Computed values

At the r²SCAN level, zinc metagermanate (ZnGeO3) in Amm2 (ε_[010] = +2.4%, uniaxial) shows a total (electronic + ionic) dielectric constant of 7.
At the rSCAN level, CaCu4Cd in F-43m shows a density of states within about 0.2 eV of the Fermi energy of 0.546 states/eV per atom.
At the HSE06 level, Rh2CuGa in Fm-3m (on the lattice of Rh2CuSn) shows a density of states within about 0.2 eV of the Fermi energy of 0.555 states/eV per atom and a mean Fermi velocity ⟨v_F⟩ of 6.313 10⁵ m/s.
At the LDA level, Y2AlInI8 in P-1 (remark: doubtful: the gap is so narrow that the bands may be inverted) shows a hole effective mass m_h* harmonically averaged over directions of 0.338 m0.
At the PET-OMAD-S (machine-learned potential) level, Hf3TiIn in Imm2 shows a highest zone-center phonon frequency of the computed cell of 207.2 cm-1 and an enthalpy of mixing ΔH_mix from the Immm end members Ti4In and Hf4In of 4.755 meV per atom.
According to r2SCAN+SOC, SrLaFe2O6 in Fm-3m has a density of states within about 0.4 eV of the Fermi energy of 0.242 states/eV per atom, a largest atomic spin magnetic moment of 3.552 μ_B and a maximum magnitude of the site-projected orbital moment of 0.026 μ_B.
At the LDA level, Mn2SnS4 in Cmmm shows an E_f of -0.6 eV/atom.
At the r²SCAN level, Pb4SnS3Se2 in I4mm shows a lattice constant a of 4.263 angstrom, a lattice constant c of 30.33 angstrom, a density ρ of 7.241 g/cm^3 and an average nearest-neighbor distance ⟨d_NN⟩ of 2.883 angstrom.
According to MACE-MPA-0 (machine-learned potential), Rb3NbO4 in Imm2 has an E_f of -2.2 eV/atom.
At the Stillinger-Weber (force field) level, ordered Cd0.4Hg0.6Te in R3m (-3% equibiaxial strain in (0001), other strain components zero) (remark: without LO-TO splitting) shows a top zone-centre optical mode of 208 cm-1.
According to r²SCAN, MgSnTe in F-43m (on the lattice of MgPtTe) has a density of states within about 0.2 eV of the Fermi energy of 0.444 states/eV per atom, a mean Fermi velocity ⟨v_F⟩ of 8.366 10⁵ m/s, a ħω_p (directional average) of 6.826 eV and a bulk resistivity × MFP, directional mean of 10.39 10⁻¹⁶ Ω m².
At the MACE-MPA-0 (machine-learned potential) level, orthorhombic platinum silicide (ε_[001] = +2%, uniaxial) shows an elastic strain energy of 3.299 meV per atom and a longitudinal stress in uniaxial tension (+) or compression (−) of 3.510 GPa.
At the HSE06 level, NaAlAsH in P6_3mc (ε_[11-20] = -1%, uniaxial) shows a computed E_g of 2.7 eV.
At the HISS level, BaPtGaSn2 in I4mm shows an average volume per atom of 25 Å³/atom.
At the r²SCAN level, TaNi2 in Cmmm (at the lattice parameters of TaRh2) shows an average nearest-neighbor distance ⟨d_NN⟩ of 2.688 angstrom and an average of the 12 shortest interatomic distances from the Ni site of 2.761 angstrom.
At the r²SCAN level, LaNi3Rh2 in Cmmm shows an intrinsic resistivity at 300 K of 26 micro-ohm cm.
At the PBEsol on HSE06 bands+SOC level, CdSiN2 in I-42d (under biaxial strain of -1.5% in the (001) plane) shows a direction-averaged μ_e at 300 K of 250.1 cm²/Vs, a μ_n (∥ strain plane, avg., 300 K) of 269.2 cm²/Vs, an electron mobility μ_⊥ (perpendicular to the strained plane, T = 300 K) of 211.8 cm²/Vs, a Tr(μ_h)/3 at T = 300 K of 40.86 cm²/Vs, a hole mobility at 300 K averaged over directions in the strained plane of 45.03 cm²/Vs and a mobility of holes along the normal to the strained plane at T = 300 K of 32.52 cm²/Vs.
According to LDA, Au4Cr in I4/m (remark: not the ground state) has a density of states within about 0.2 eV of the Fermi energy of 0.583 states/eV per atom, a spin polarization P close to the Fermi level of 38.42 % and a largest atomic spin magnetic moment of 3.398 μ_B. Experiment gives it an ordered moment of 3.2 μB (Au4X structure, for Cr, literature magnetic measurement).
According to SevenNet-l3i5 (machine-learned potential), Mn2Nb5 in R-3m (remark: without LO-TO splitting) has a top zone-centre optical mode of 242 cm-1.
At the MACE-MPA-0 (machine-learned potential) level, TiVCo2Sb2 in P-4m2 shows an average volume per atom of 17 Å³/atom.
According to PET-MAD-S 1.6 (machine-learned potential), Ca3SnF2 in Cmcm (remark: without LO-TO splitting) has a top zone-centre optical mode of 411 cm-1.
At the vdW-DF-C09 level, perovskite barium stannate shows a computed E_g of 0.3 eV. Measurements on it find a band gap of 2.99 eV (cubic perovskite, single crystal, 300 K, optical absorption).
According to OFR2, Ti8CN in Fm-3m has a density of states within about 0.2 eV of the Fermi energy of 1.272 states/eV per atom.
According to r²SCAN, Zn3CoN in P4/mmm (ε_[001] = -2%, uniaxial) (remark: without LO-TO splitting) has a top zone-centre optical mode of 815 cm-1.
At the HSE06 level, Cu5AgSi in P4/mmm shows a lowest zone-center optical phonon frequency (negative if imaginary) of 57.86 cm-1.
According to PBEsol, Au4Ag2ZnCd in I4/mmm ([110] axis strained by +3%, remaining dimensions unchanged) has a computed E_g of 0.0 eV.
At the r²SCAN level, Mg2Cd3S3Te2 in R3m (ε_[11-20] = +1.6%, uniaxial) shows a computed smallest direct gap of 0.590 eV.
According to HSE06+BSE, zinc aluminate spinel in Fd-3m (ε_[110] = -0.75%, uniaxial) has a n(589 nm) with excitonic effects of 1.833. In the lab, unstrained ZnAl2O4 (gahnite (spinel), Fd-3m) shows a refractive index of 1.79 (at 589 nm).
At the PET-OMAD-S (machine-learned potential) level, In2Al3N4As in R3m shows an E_f of -0.7 eV/atom.
According to HSE06, La2ScZn in P4mm (remark: doubtful: it relaxed to a cell whose proportions differ from the given one's by over 8%) has a Debye temperature derived from elastic moduli of 230.4 K.
According to r²SCAN, anhydrite (CaSO4) in Cmcm (+1.6% uniaxial strain along [100]) has a lattice constant a of 7.118 angstrom, a b lattice parameter of 6.181 angstrom, a lattice constant c of 7.009 angstrom, a density ρ of 2.933 g/cm^3, an average nearest-neighbor distance ⟨d_NN⟩ of 1.624 angstrom and a min. S–1NN distance of 1.479 angstrom. As measured, CaSO4 (Cmcm) has a = 6.998, b = 6.245, c = 7.006 Å (diffraction, on the paper's own axes). As measured, unstrained CaSO4 (anhydrite, Cmcm) has a density of 2.9 g/cm³ (given as specific gravity).
According to PBEsol, SrMg2CuGa in I4mm (at the lattice parameters of SrMg2AuGa) has a density of states within about 0.2 eV of the Fermi energy of 0.654 states/eV per atom, a ħω_p (directional average) of 5.723 eV, an intraband plasma energy for polarisation parallel to the basal plane of 5.591 eV, an ω_p ∥ c of 5.979 eV, a bulk resistivity × MFP, directional mean of 10.85 10⁻¹⁶ Ω m² and a ρ_0λ within the basal plane of 10.54 10⁻¹⁶ Ω m².